Simulation summary

* spinel CdAl2S4 (space group Fd-3m): DFT (LDA) lattice constant a 10.17 Å; vs experiment: a = 10.24 Å (spinel, metastable high-pressure phase)
* SrBaO2 (space group P4/mmm), (110) surface, 10.7 Å film: revPBE surface energy 0.39 J/m2
* B11 CuTi, (110) surface, 8.8 Å film: PET-MAD-S 1.6 (machine-learned potential) surface energy 2.15 J/m2
* Mo3SSe5 (space group Cm), 2D form, 1 layer: HSE06@PBE calculated smallest direct gap 2.127 eV
* Ru2PtCoAl2 (space group P4mm), (110) surface, 8.2 Å film: DFT (PBEsol) density of states within about 0.2 eV of the Fermi level 1.016 states/eV per atom, spin polarisation near the Fermi level 7.06 %, largest spin moment on one atom 1.294 μB
* SiC3 (space group Imm2): Tersoff (force field) volume 8.4 Å³/atom
* MnP-type NiGe, (100) surface, 10.6 Å film: DFT (LDA) surface energy 2.33 J/m2
* TiZrPb2O6 (space group P4mm), indium substituting for lead (In_Pb) (site 2 of 2), 1 in 8: DFT (LDA) (remark: doubtful: it includes the strain energy of another functional's geometry) substitution energy 0.96 eV
* rhombohedral Sb (space group R-3m): DFT (PBE) (remark: doubtful) density of states within about 0.2 eV of the Fermi level 0.086 states/eV per atom
* Al3Ga2In3N8 (space group P3m1), neutral vacancy on the nitrogen sublattice (V_N) (site 6 of 8), 48-atom cell, from the pure elements: DFT (PBEsol) formation energy 3.00 eV
* K2NiF4-type CdCs2Cl4, (100) surface, 8.1 Å film: DFT (PBE) ionization energy 5.83 eV
* Ti4GeSi7 (space group C2), tantalum substituting for titanium (Ta_Ti) (site 2 of 3), 1 in 8: DFT (PBE) density of states within about 0.4 eV of the Fermi level 0.323 states/eV per atom
* In3PAs2 (space group C222_1), (110) surface, 17.1 Å film: DFT (PBEsol) calculated band gap 0.83 eV; vs experiment: bulk In3PAs2 (alloy, F-43m): band gap 0.7 eV (0 K, transmission edge and photoluminescence)
* TaNbO5 (space group Pmc21), Mo substituting for Ta, 1 in 4: DFT (PBEsol) net spin moment of the cell 0.940 μB, largest spin moment on one atom 0.512 μB
* AlGa2Ta (space group I-4m2), (100) surface, 3.8 Å film: PET-OMat-S (machine-learned potential) surface energy 1.58 J/m2
* SnSi3 (space group R3m): HSEsol calculated smallest direct gap 0.940 eV
* NbTaLi2O6 (space group R3), neutral vacancy on the niobium sublattice (V_Nb), 40-atom cell, from the pure elements: DFT (PBE) (remark: doubtful: it includes the strain energy of another functional's geometry) formation energy 17.08 eV
* Bi2O2Te (space group I4/mmm), (101) surface, 7.6 Å film: DFT (r2SCAN) surface energy 0.41 J/m2
* LuRbS2 (space group R-3m), neutral rubidium self-interstitial (Rb_i), 28-atom cell: PBE+D4 calculated widest gap near the Fermi level 2.281 eV, calculated gap between filled and empty levels 0.000 eV; vs experiment: LuRbS2 (R-3m): optical gap 4.0 eV (at room temperature, from photoluminescence excitation spectra, on an Eu-doped single crystal)
* Hf2GeN2O3 (space group Cmc2_1): DFT (LDA) (remark: doubtful: it includes the strain energy of another functional's geometry) formation energy -2.40 eV/atom
* W4SSe7 (space group Cm), 2D form, 1 layer: SevenNet-l3i5+D3(BJ) (machine-learned potential) formation energy -0.52 eV/atom
* Au3PS3 (space group R3c): DFT (PBEsol) formation energy -0.05 eV/atom
* TiMo (space group Cmmm), (100) surface, 6.3 Å film: DFT (PBE) mean distance to the nearest neighbour 2.588 Å, distance between the film's outermost nuclei 4.670 Å, shortest distance between two atoms 2.587 Å
* NiPtS2 (space group R3m), 2D form, 1 layer: rev-vdW-DF2 (remark: doubtful) work function 5.41 eV